DFT results

2H-GaP, +1.5% biaxial strain in the (0001) plane
functional: PBE
remark: without LO-TO splitting
highest zone-center phonon frequency: 349 cm-1
experiment: unstrained GaP (F-43m): highest zone-centre phonon = 364.8 cm⁻¹ (far-infrared ellipsometry)

potassium strontium vanadium oxide KSrVO4 [Pnma, no. 62]
functional: PBEsol
remark: doubtful
mean electron effective mass: 5.69 m_e

hafnium germanide Hf5Ge3 [P63/mcm, no. 193], -1% biaxial strain in the (10-10) plane
functional: r²SCAN
lattice constant c: 5.467 Å
density: 12.39 g/cm³
mean distance to the nearest neighbour: 2.712 Å
shortest distance from Hf to its first shell of neighbours: 2.697 Å
longest distance from Hf to its first shell of neighbours: 3.510 Å
strain normal to the (10-10) plane: 0.645 %
experiment: unstrained Hf5Ge3 (P63/mcm): a = 7.938, c = 5.549 Å

tin telluride SnTe2 [P-3m1, no. 164], on the lattice of PtTe2
functional: vdW-DF-cx
density of states within about 0.2 eV of the Fermi level: 0.392 states/eV per atom
mean Fermi velocity: 11.71 10⁵ m/s

MgGe2O5 [Cmcm, no. 63]
functional: PBE
density: 4.691 g/cm³
mean distance to the nearest neighbour: 1.886 Å
lattice constant a: 3.661 Å
lattice constant b: 9.817 Å
lattice constant c: 9.832 Å
mean distance from the Ge site to its 6 nearest neighbours: 1.948 Å

lead hafnium titanium oxide Pb2HfTiO6 [R3m, no. 160]
functional: WC
computed band gap: 2.5 eV

hafnium zirconium titanium nitride Hf2ZrTi2N5 [Imm2, no. 44], -0.8% biaxial strain in the (100) plane
functional: PBE
volume: 11 Å³/atom

orthorhombic InS, started as Pnnm
functional: PBE
remark: doubtful: it includes the strain energy of another functional's geometry
formation energy: -0.5 eV/atom
experiment: formation enthalpy = -32 kcal/mol, or -0.694 eV/atom (298 K)

BiCl3, sheet
functional: PBE
computed band gap: 3.5 eV

vanadium tungsten silicide VWSi4 [C2/m, no. 12]
functional: WC
computed band gap: 0.0 eV

AgCs2SbCl6 double perovskite [Fm-3m, no. 225]
functional: PBEsol
computed band gap: 1.1 eV

α-Li2O, at 4 GPa
functional: WC
computed band gap: 5.2 eV
experiment: Li2O (Fm-3m) at ambient pressure: band gap = 8.0 eV (single crystal)

yttrium gallium aluminum nitride YGa2AlN4 [Pm, no. 6]
functional: PBEsol
shortest distance from Y to its first shell of neighbours: 2.137 Å
longest distance from Y to its first shell of neighbours: 2.285 Å

MgZnO2 [P3m1], at 2.5 GPa
functional: rigid-ion Morse (force field)
volume: 12 Å³/atom

Y6SiC2Pb [P4/mmm, no. 123]
functional: LDA
density of states at the Fermi level: 0.421 states/eV per atom

zirconium platinum sulfide ZrPtS4, 2D form
functional: PBE
remark: without LO-TO splitting
highest zone-center phonon frequency: 321 cm-1

MnFe4Co3 [Cmm2], -1.5% biaxial strain in the (001) plane
functional: PBE
longest distance from Fe to its first shell of neighbours: 2.478 Å
strain normal to the (001) plane: 1.054 %

wurtzite CdTe [P63mc], +1% biaxial strain in the (0001) plane, other dimensions held
functional: PBEsol
mean distance to the nearest neighbour: 2.830 Å
shortest distance from Te to its first shell of neighbours: 2.830 Å
longest distance from Te to its first shell of neighbours: 2.831 Å

Sn2ZnO3 [Cmm2]
functional: RPBE
remark: doubtful: it relaxed to a cell whose proportions differ from the given one's by over 8%
computed smallest direct gap: 2.471 eV

copper indium gallium oxide Cu2InGaO4 [P-3m1, no. 164]
functional: PBEsol
elastic constant C33: 414.1 GPa
elastic constant C44: 22.62 GPa
Poisson's ratio (Hill average): 0.364
longitudinal speed of sound in a polycrystal: 5.671 km/s
transverse speed of sound in a polycrystal: 2.624 km/s
elastic Debye temperature: 381.2 K

HfSi2N4 [R3m], -2% biaxial strain in the (11-20) plane
functional: MACE-MPA-0 (machine-learned potential)
volume: 10 Å³/atom

sinoite (Si2N2O)
functional: r²SCAN
computed band gap: 5.6 eV

tungsten phosphide WP [P-6m2, no. 187]
functional: SevenNet-0 (machine-learned potential)
remark: without LO-TO splitting
highest zone-center phonon frequency: 241 cm-1

Si [C2/m], +0.8% biaxial strain in the (001) plane
functional: PET-OMat-S (machine-learned potential)
energy relative to the unstrained cell: 1.300 meV/atom
mean in-plane stress, positive in tension: 1.201 GPa

sodium lithium nickel oxide Na2LiNi3O6 [P-1, no. 2], -3% biaxial strain in the (010) plane
functional: PBEsol
density of states within about 0.4 eV of the Fermi level: 0.381 states/eV per atom
spin polarisation near the Fermi level: 80.54 %
largest spin moment on one atom: 0.764 μB
energy relative to the unstrained cell: 12.11 meV/atom
mean in-plane stress, positive in tension: -7.153 GPa

indium gallium phosphide In2GaP3 [I-4m2, no. 119], -3% biaxial strain in the (110) plane, other dimensions held
functional: PBEsol
mean distance to the nearest neighbour: 2.410 Å
shortest distance from Ga to its first shell of neighbours: 2.345 Å
longest distance from Ga to its first shell of neighbours: 2.345 Å

intermetallic Pd2AuHg [Fm-3m, no. 225]
functional: LDA
volume: 16 Å³/atom

Cs2NaFeF6 [Fm-3m]
functional: LDA
volume: 15 Å³/atom
experiment: volume = 16.68 Å³/atom (diffraction)

barium strontium hafnium oxide BaSrHf2O6 [P4/mmm, no. 123], -2% uniaxial strain along [010]
functional: PBE
mean electron effective mass: 0.47 m_e

TiMoSSe3 [P3m1]
functional: LDA
density of states within about 0.2 eV of the Fermi level: 0.240 states/eV per atom

TiLi5NAs2 [P4/mmm, no. 123]
functional: MACE-MPA-0 (machine-learned potential)
remark: without LO-TO splitting
highest zone-center phonon frequency: 587 cm-1

yttrium titanium aluminum oxide Y2TiAlO6 [P4/mmm, no. 123]
functional: PBEsol
formation energy: -3.2 eV/atom